Calculated properties

Task: estimate the PBE+U result for CdNi₇O₈ (Amm2).
Answer: largest atomic spin magnetic moment 1.800 Bohr magnetons

Task: estimate the GGA-PBEsol result for TaWN₂ (Pmm2) (remark: without LO-TO splitting).
Answer: top zone-centre optical mode 602 cm-1

Q: What does DFT-LDA give for Ti (P6/mmm)?
A: The density of states N(E) averaged over approximately E_F ± 0.2 eV is 0.970 states/eV per atom and the average Fermi velocity is 2.466 10⁵ m/s.

Q: What does PBE+U give for AgCrGeO₄ (P6₂22)?
A: The largest atomic spin magnetic moment is 2.930 Bohr magnetons.

Q: What does DFT-LDA give for CoAgCu2 (Pmm2) (+1.6% uniaxial strain along [001])?
A: The density of states N(E) averaged over approximately E_F ± 0.2 eV is 0.885 states/eV per atom, the average Fermi velocity is 2.930 10⁵ m/s, the near-E_F spin polarization is -60.11 % and the largest atomic spin magnetic moment is 1.447 Bohr magnetons.

Task: estimate the GGA-PBE result for a 2D slab of ordered GeTe₀.₇₅S₀.₂₅ (+1.6% equibiaxial in-plane strain).
Answer: mean nearest-neighbor separation 2.581 Å, distance between the outermost atomic planes 3.022 Å, shortest Ge–neighbor distance in the first coordination shell 2.404 Å and distance from Ge to its farthest first-shell neighbor 3.250 Å

Q: What does PBE+D4 give for MgInAlO4 (R3m) (-1% uniaxial strain along [1-100])?
A: The calculated minimum direct band gap is 2.913 eV.

Q: What does PET-OMat-S (machine-learned potential) give for SrTiNi₂Bi₂ (R3m)?
A: The lowest zone-center optical phonon frequency (negative if imaginary) is 58.30 cm-1.

Task: estimate the GGA-PBE result for AgCrS₂ (R3m) (uniaxial strain ∥ [0001]: +1%).
Answer: atomic volume 18.5 Å³ per atom
Measurements on unstrained AgCrS2 (R3m) find a volume of 17.93 Å³/atom (4 K, diffraction).

Q: What does r²SCAN give for R8 Si (+1% [0001] uniaxial strain, lateral dimensions fixed)?
A: The energy relative to the unstrained structure is 0.827 meV/atom and the applied uniaxial stress (σ > 0 for tension) is 1.470 GPa.

Q: What does GGA-PBEsol give for Fe (Fm3̄m) (remark: doubtful)?
A: The calculated density is 9.418 g/cc, the mean nearest-neighbor separation is 2.406 Å, the length of lattice vector a is 3.402 Å and the mean bond length between the Fe site and its 12 nearest neighbours is 2.406 Å.
When Fe (Fm-3m) is measured, a = 3.577 Å (nanostructure). When Fe (cubic) is measured, the density is 7.87 g/cm³.

Q: What does GGA-PBEsol give for PbCaTi₂O₆ (P4/mmm) (external pressure of 1.5 GPa)?
A: The atomic volume is 11.6 Å³ per atom.